Calculated properties

Within r2SCAN+U, MoCrMnO6 [P42nm, no. 102] is found to have a volume of 10.2 Å³/atom. cobalt(III) phosphate [P3121, no. 152] was studied in r2SCAN+U, where its largest atomic moment equals 2.92 μB, its magnetisation equals 0.00 T and its lead of parallel spins over the best other order equals -13 meV per magnetic atom. Experimentally, CoPO4 (Pnma) has an ordered moment of 3.1 μB (for Co, neutron powder diffraction). Ga3Pd7 [C2/m, no. 12] was studied in DFT-PBE, where its density equals 10.50 g/cm³, its energy above competing phases equals 1 meV/atom, its cohesive energy equals 3.96 eV/atom and its states at Fermi level equals 0.31 per eV per atom. Within DFT (r2SCAN), TiSr2GeO6 [P4/mmm, no. 123] is found to have a density of 5.67 g/cm³ and a cohesive energy of 5.88 eV/atom. Co5H [I4/m, no. 87] (double counting: fixed, kelvin: 1200) was studied in PBEsol+DMFT at 1200 K with a fixed double counting, where its magnetic ions' share of the states at the poorer edge of the gap by DMFT, taken as 0 if there is no gap or a wide band sets it equals 0.0 %. LaPI6 [R3] (no spin) was studied in r2SCAN+rVV10, where its volume equals 40.8 Å³/atom. Within r2SCAN+U, olivine cobalt orthosilicate is found to have a density of 4.70 g/cm³ and an energy above competing phases of -20 meV/atom. Experimentally, it has a density of 4.706 g/cm³ (300 K). Si3O4BrCl3 [C2, no. 5] was studied in DFT (r2SCAN), where its magnetic moment equals 0.00 μB/atom. Within r2SCAN+D4, lithium bromide [R-3m, no. 166] is found to have a formation energy of -1.70 eV/atom. Experiment gives LiBr (NaCl type, Fm-3m) a formation enthalpy of -83.9 kcal/mol (298 K). InOI [Pmmn] was studied in rev-vdW-DF2, where its formation energy equals -1.13 eV/atom. FeSr9O10 [R-3m, no. 166] was studied in r2SCAN+U, where its formation energy equals -2.85 eV/atom. InKAt4 [I222, no. 23] was studied in DFT (r2SCAN), where its volume equals 51.4 Å³/atom.